Calculated properties

B19 WIr, -0.8% biaxial strain in the (001) plane; HSE06 (remark: without LO-TO splitting); highest Γ-point phonon frequency 189 cm⁻¹
barium hexafluorohafnate (BaHfF6) (space group R-3m); PET-MAD-S 1.6 (machine-learned potential) (remark: without LO-TO splitting); highest Γ-point phonon frequency 601 cm⁻¹
potassium azide (KN3) (space group P4/mmm); SevenNet-l3i5+D3(BJ) (machine-learned potential) (remark: without LO-TO splitting); highest Γ-point phonon frequency 2201 cm⁻¹ [experiment: KN3 (I4/mcm): highest zone-centre phonon 2030 cm⁻¹ (powder, IR spectroscopy)]
Zr2PdSb3 (space group P-4m2); PBEsol (remark: without LO-TO splitting); highest Γ-point phonon frequency 197 cm⁻¹
BaAg2SnS2Se2 (space group C2), -2% biaxial strain in the (001) plane; r²SCAN (remark: without LO-TO splitting); highest Γ-point phonon frequency 339 cm⁻¹
ordered ZnSe0.2Te0.8 (space group I-4m2); PBEsol (remark: without LO-TO splitting); highest Γ-point phonon frequency 210 cm⁻¹
Ru6AlSi (space group P4/mmm); PET-OMat-S (machine-learned potential) (remark: without LO-TO splitting); highest Γ-point phonon frequency 294 cm⁻¹
LaHBr2 (space group P63/mmc); r²SCAN+D3(BJ) (remark: without LO-TO splitting); highest Γ-point phonon frequency 1011 cm⁻¹